SiO$_{2}$ (silicon(IV) oxide) (space group C2/c) by Tersoff (force field) => volume 16.0 Å³/atom [experiment: volume 17.22 Å³/atom (diffraction)]
WMoO$_{4}$ (space group P$\bar{6}$m2) by PET-MAD-S 1.6+D3(BJ) (machine-learned potential) => bulk modulus 91 GPa
Ga$_{3}$AlP$_{3}$As (space group Cm), -3% [010] uniaxial strain by HSE06@PBE => calculated band gap 1.77 eV
TaRe (space group Cmmm) by r2SCAN meta-GGA => formation energy -0.25 eV/atom